First-principles data

Compound & Space group & System & Method & Remark & Result & measured \\
\hline
Mg$_{2}$Ti$_{2}$Pd & I4/mmm & - & HISS & without LO-TO splitting & ω$_{max}$(Γ) 261 cm-1 & - \\
SnSi$_{5}$ & I-4m2 & - & PET-OMAD-S (machine-learned potential) & - & enthalpy of formation 0.08 eV per atom & - \\
Pt$_{5}$Au & P2/m & - & PET-OMat-S (machine-learned potential) & - & volume per atom 15.9 Å³/atom & - \\
Cd$_{2}$GeS$_{4}$ & I-4 & - & HSE06 & - & enthalpy of formation -0.61 eV per atom & - \\
SnSi$_{6}$C$_{7}$ & R3m & - & TASK & - & electron effective mass m* 0.40 mₑ & - \\
anti-ThCr2Si2-type Gd$_{2}$BiO$_{2}$ & - & - & r²SCAN & - & D(E) averaged from about 0.2 eV below to about 0.2 eV above E$_{F}$ 0.127 states/eV per atom; spin polarization P close to the Fermi level -3.21 %; max. atomic spin moment m$_{s}$ 6.914 μ_B & - \\
Cs$_{2}$SICl$_{3}$Br$_{2}$ & Fmm2 & - & r²SCAN & - & direction-averaged hole mass m$_{h}$ (harmonic mean) 1.129 mₑ; maximum zone-centre vibrational frequency of the computational cell 311.1 cm-1; energy of mixing ΔE$_{mix}$ (reference states: Cs$_{2}$SCl$_{4}$Br$_{2}$ and Cs$_{2}$SI$_{4}$Br$_{2}$, both in space group I4/mmm) 14.12 meV atom⁻¹ & - \\
Cu$_{2}$CdSiSe$_{2}$Te$_{2}$ & C2 & - & PET-MAD-S 1.6 (machine-learned potential) & - & minimum optical phonon frequency ω$_{min}$ at the Γ point (imaginary modes negative) 46.72 cm-1 & - \\
PdAl & Pmmn & cell parameters taken from NiAl & PBEsol & - & mean nearest-neighbour (NN) spacing 2.446 angstrom; average nearest-neighbor distance at the 12-coordinate Pd site 2.602 angstrom & - \\
CaZnBi & I4/mmm & - & r²SCAN & - & crystallographic density D$_{x}$ 6.693 g/cm3; mean nearest-neighbour (NN) spacing 3.106 angstrom; cell length a 4.442 angstrom; unit-cell edge length c 15.82 angstrom; average nearest-neighbor distance at the 12-coordinate Zn site 3.182 angstrom & - \\
Hf$_{3}$Se$_{3}$S$_{2}$Te & P1 & - & PET-OMat-S+D3(BJ) (machine-learned potential) & - & volume per atom 24.5 Å³/atom & - \\
PtRhB$_{2}$ & I-4m2 & 4.5 GPa & r²SCAN & - & minimum optical phonon frequency ω$_{min}$ at the Γ point (imaginary modes negative) 120.4 cm-1 & - \\
Ti$_{2}$SnPtS$_{8}$ & P3m1 & - & optB88-vdW & doubtful: it includes the strain energy of another functional's geometry & enthalpy of formation -0.99 eV per atom & - \\
Cu2Sb-type MnAlGe & P4/nmm & +1% axial strain in the [001] direction & r2SCAN-L & - & D(E) averaged from about 0.2 eV below to about 0.2 eV above E$_{F}$ 0.341 states/eV per atom; spin polarization P close to the Fermi level 29.33 %; max. atomic spin moment m$_{s}$ 2.284 μ_B & unstrained MnAlGe (P4/nmm): ordered moment 1.4 μB (powder, for Mn, neutron diffraction) \\
Rb$_{2}$TiCl$_{6}$ & P-3m1 & - & r²SCAN & - & calculated band gap 2.45 eV & - \\
ScBiSe$_{3}$ & P2$_{1}$/m & - & PET-OMAD-S+D3(BJ) (machine-learned potential) & doubtful & κ$_{l}$,avg (300 K) 2.091 W m-1 K-1; direction-averaged lattice contribution to the thermal conductivity at 300 K with every element isotopically pure 2.102 W m-1 K-1 & - \\
AlN & R3m & -1.6% axial strain in the [0001] direction & DSH & - & calculated direct band gap 6.450 eV & AlN (F-43m): smallest direct gap 5.93 eV (film, spectroscopic ellipsometry) \\
Bi$_{2}$WO$_{6}$ & Aea2 & 2 GPa & HSE06+BSE & - & binding energy of the first direct exciton 0.379 eV; refractive index at 589 nm including excitonic effects 2.502 & - \\
Ta4GeSi & I422 & on the lattice of Hf4GeSi & r²SCAN & - & calculated band gap 0.00 eV & - \\
SnPbTe$_{2}$ & P4/mmm & - & PET-OMAD-S (machine-learned potential) & - & volume per atom 32.3 Å³/atom & - \\
Ag3LuBr6 & R3 & - & PBEsol & - & electron effective mass m* 0.24 mₑ & - \\
NiAg & R-3m & - & EAM (force field) & - & minimum optical phonon frequency ω$_{min}$ at the Γ point (imaginary modes negative) 58.39 cm-1 & - \\
WMoRhRu & Pmmm & - & PBEsol & - & bulk elastic modulus 314 GPa & - \\
B$_{2}$PSb & P-4m2 & - & LDA & - & calculated band gap 0.54 eV & - \\